DFT results

Q: What does GAM give for monoclinic Ti3Co2NiSi3 [Cm] (remark: doubtful: it includes the strain energy of another functional's geometry)?
A: The energy of formation is -0.07 eV per atom.

Task: estimate the r2SCAN meta-GGA result for monoclinic Mn2Au4Pd3 [C2/m] (remark: not the ground state).
Answer: energy of formation -0.33 eV per atom

Task: estimate the PET-OMat-S (machine-learned potential) result for orthorhombic Fe5Pb [Cmmm].
Answer: energy of formation 0.31 eV per atom

Task: estimate the revTPSS result for trigonal Sc2CdGeO5 [P3m1] (remark: doubtful: it includes the strain energy of another functional's geometry).
Answer: energy of formation -2.24 eV per atom

Q: What does HSE06 hybrid DFT give for hexagonal NiAg3 [P6_3/mmc] (remark: doubtful: it includes the strain energy of another functional's geometry)?
A: The energy of formation is 0.23 eV per atom.

Task: estimate the GGA-PBEsol result for orthorhombic Sc2VPO8 [Amm2].
Answer: energy of formation -2.89 eV per atom

Q: What does GGA-PBEsol give for tetragonal Na3RhO4 [I4/mmm]?
A: The energy of formation is -1.05 eV per atom.

Task: estimate the HSE06 hybrid DFT result for monoclinic CoNiSn2 [P2_1/m].
Answer: energy of formation 0.17 eV per atom

Task: estimate the PET-OMat-S (machine-learned potential) result for cubic Hf6TlGaN [F-43m].
Answer: energy of formation -0.46 eV per atom

Task: estimate the SevenNet-l3i5 (machine-learned potential) result for tetragonal PdAgSb4 [P4/mmm].
Answer: energy of formation -0.07 eV per atom

Task: estimate the MACE-MPA-0 (machine-learned potential) result for orthorhombic YGa [Cmcm].
Answer: energy of formation -0.69 eV per atom
Measurements on YGa (Cmcm) find a formation enthalpy of -140 kJ/mol (powder, high-temperature direct synthesis calorimetry).

Q: What does DFT-LDA give for monoclinic SiH2F2 [C2/c] (remark: doubtful: it includes the strain energy of another functional's geometry)?
A: The energy of formation is -1.69 eV per atom.

Q: What does RPA@PBEsol give for cubic Cr7Ni [Im-3m] (remark: doubtful: it includes the strain energy of another functional's geometry)?
A: The energy of formation is 0.08 eV per atom.

Task: estimate the optPBE-vdW result for monoclinic Y2Zr2S7 [C2/m] (remark: doubtful: it includes the strain energy of another functional's geometry).
Answer: energy of formation -1.85 eV per atom

Task: estimate the r2SCAN meta-GGA result for rhombohedral TlIF6 [R-3m].
Answer: energy of formation -1.73 eV per atom

Task: estimate the r2SCAN meta-GGA result for Ru4ZnGa5 [P4/mmm].
Answer: energy of formation -0.27 eV per atom

Q: What does DFT-LDA give for orthorhombic Zn6SSe2Te3 [Pmm2] (remark: doubtful: it includes the strain energy of another functional's geometry)?
A: The energy of formation is -0.53 eV per atom.

Q: What does MACE-MPA-0 (machine-learned potential) give for orthorhombic LaPdPtGe2 [F222] (ordered, space group F222)?
A: The energy of formation is -0.89 eV per atom.

Task: estimate the MS-PBEl result for orthorhombic Pb2Sn2Se3Te [Amm2] (remark: doubtful: it includes the strain energy of another functional's geometry).
Answer: energy of formation -0.36 eV per atom

Task: estimate the OFR2 result for WCoFe6 [Fmmm] (remark: doubtful: it includes the strain energy of another functional's geometry).
Answer: energy of formation 0.19 eV per atom

Q: What does MS-PBEl give for hexagonal SrAu3Al2 [P6/mmm]?
A: The energy of formation is -0.68 eV per atom.

Q: What does optB88-vdW give for trigonal SrCa3Cu4 [P3m1] (remark: doubtful: it includes the strain energy of another functional's geometry)?
A: The energy of formation is -0.18 eV per atom.

Task: estimate the r2SCAN meta-GGA result for monoclinic Li2CrI4 [C2/m].
Answer: energy of formation -1.18 eV per atom

Q: What does SCAN+rVV10 give for cubic Li3ReH6 [Fm-3m]?
A: The energy of formation is -0.12 eV per atom.